compound; symmetry; case; method; remark; calculated band gap [eV]; expt.
C₆H₆S₆; P2₁/c; -; PBEsol+D3(BJ); -; 2.19; -
CdZrN2; I41/amd; +1.5% uniaxial strain along [001]; hybrid DFT (HSE06); -; 1.46; -
Te; R-3; at 1 GPa; sX-LDA; -; 0.81; Te (hexagonal, P3121) at ambient pressure: band gap 0.32 eV (electrical conductivity)
Zr₂AgAuIn₄; Amm2; -; hybrid DFT (HSE06); -; 0.00; -
defect chalcopyrite HgGa₂Se₄; -; uniaxially strained by +3% along [001]; HSE06@PBE; -; 1.75; unstrained HgGa2Se4 (I-4): band gap 1.8 eV (powder, 295 K, diffuse reflectance)
rhombohedral Bi₂Se₃; -; uniaxially strained by +1.5% along [1-100]; DFT (LDA); -; 0.25; unstrained Bi2Se3 (rhombohedral, R-3m): band gap 0.3 eV (single crystal)
AgInSn; C2/m; -; HISS+SOC; -; 0.00; -
PuCo3; R-3m; -; DFT (PBEsol); doubtful; 0.00; -